r2SCAN meta-GGA predicts that Mg2CdO3 (P-3m1) has a density of 5.51 g/cm³, an energy above competing phases of 56 meV/atom and a cohesive energy of 4.52 eV/atom.
HSE06+D3 predicts that Br1 In1 Se1 (R3m) has a formation energy of -0.8 eV/atom.
r2SCAN meta-GGA predicts that Cu3 Li1 O8 P4 Y8 (Aem2) has a volume of 15 Å³/atom.
r2SCAN meta-GGA gives Al4 P8 Si3 (P3m1) a net magnetic moment of 0.0 μB/atom.
r2SCAN meta-GGA gives Ce2 Ga1 Pt6 (C2/m) (remark: the magnetic order is undecided) a net magnetic moment of 0.0 μB/atom.
r2SCAN meta-GGA predicts that IrBe (Pm-3m) has a net magnetic moment of 0.0 μB/atom.
DFT (PBEsol) gives MnAuO2 (C2/m) a shear modulus of 43 GPa and a Young's modulus of 117 GPa.
HSE06 hybrid DFT predicts that Ag1 Al1 Ba1 Hg1 S4 (I-4) has a volume of 24 Å³/atom.
HSE06 hybrid DFT gives Bi7 Ge6 O24 Sb1 (R3) a theoretical least direct gap of 4.78 eV, a theoretical band gap with spin-orbit coupling of 4.29 eV, a density of 6.69 g/cm³ and an energy above competing phases of 1 meV/atom.
r2SCAN+rVV10 gives Ca2 Cl3 F1 I1 Li1 (P-1) a density of 2.45 g/cm³, an energy above competing phases of 103 meV/atom and a cohesive energy of 4.19 eV/atom.
In experiments on Te2 W1 (Pmn21), the Young's modulus is 149.1 GPa (monolayer). r2SCAN+rVV10 predicts that Te2 W1 (R3m) has a shear modulus of 29 GPa and a Young's modulus of 69 GPa.
r2SCAN+U gives Ge2 Mo1 O6(011) surface (P2_1/c) a surface energy of 1.1 J/m2.
r2SCAN+rVV10 gives Y5Ge4Se14 (C2/m) a formation energy of -1.2 eV/atom.
r2SCAN+rVV10 predicts that Ba6 Cs1 Hf1 O18 Ru4 (P-3m1) (remark: the magnetic order is undecided) has a largest atomic moment of 1.29 μB, a magnetisation of 0.02 T, a size of the spin polarisation at Fermi level of 100 % and a lead of parallel spins over the best other order of -124 meV per magnetic atom.
r2SCAN meta-GGA predicts that the (10-1) surface of KAgGa2O4 (Pc) has a surface energy of 0.9 J/m2.
In experiments on LiZnAs (F-43m), the band gap is 1.51 eV (300 K, optical absorption edge). HSE06 hybrid DFT gives half-Heusler LiZnAs (F-43m) a theoretical band gap of 1.6 eV.
r2SCAN+rVV10 gives Cd2 Mg1 Se3(100) surface (Cmc2_1) an ionization energy of 6.4 eV.
r2SCAN+rVV10 gives Br1 O12 Sb1 Zn6 (R-3) a net magnetic moment of 0.0 μB/atom.
r2SCAN+rVV10 gives O3 Ra1 Ti1 (Pm-3m) a density of 8.12 g/cm³, an energy above competing phases of 21 meV/atom and a cohesive energy of 6.38 eV/atom.
r2SCAN+rVV10 predicts that Ba4 Ge2 O1 (P2_1/m) has a net magnetic moment of 0.0 μB/atom.
DFT (PBEsol) gives the (211) surface of ZrZn2Al (P4/mmm) a work function of 3.9 eV.
r2SCAN+rVV10 gives Ag2 Hg2 Nb1 Sn1 Zr14(110) surface (P4_2/m) a surface energy of 2.0 J/m2.
r2SCAN+rVV10 gives Ag1 F1 S1 Sr1 (P4/nmm) a density of 5.53 g/cm³, an energy above competing phases of -27 meV/atom and a cohesive energy of 4.55 eV/atom.
r2SCAN+U gives Al2 Be2 Ge1 Ni1 O8(001) surface (Pmc2_1) (remark: may be polar) a surface energy of 2.1 J/m2.
r2SCAN meta-GGA predicts that the (01-11) surface of HfTiW2C4 (P-3m1) has a surface energy of 3.0 J/m2.
DFT (PBEsol) gives As2 Co2 Ga9 Li1 Ni6(100) surface (P2/m) (no spin) a surface energy of 1.3 J/m2.
r2SCAN+rVV10 gives Sb3 Sc1 Te6 (R-3m) a formation energy of -0.4 eV/atom.
r2SCAN+rVV10 predicts that As3 Ca3 Mg2(0001) surface (P6_3/mcm) has a surface energy of 0.7 J/m2.
r2SCAN meta-GGA gives Ni2 O3 (R-3c) a volume of 9 Å³/atom.
r2SCAN meta-GGA gives Ga1 Ni1 Zn1 (P4/nmm) a theoretical band gap of 0.0 eV.
r2SCAN meta-GGA gives Ir1 O4 Sr1 (P2_1/c) a net magnetic moment of 0.0 μB/atom.
r2SCAN+rVV10 predicts that PtSbAs (P213) has a net magnetic moment of 0.0 μB/atom.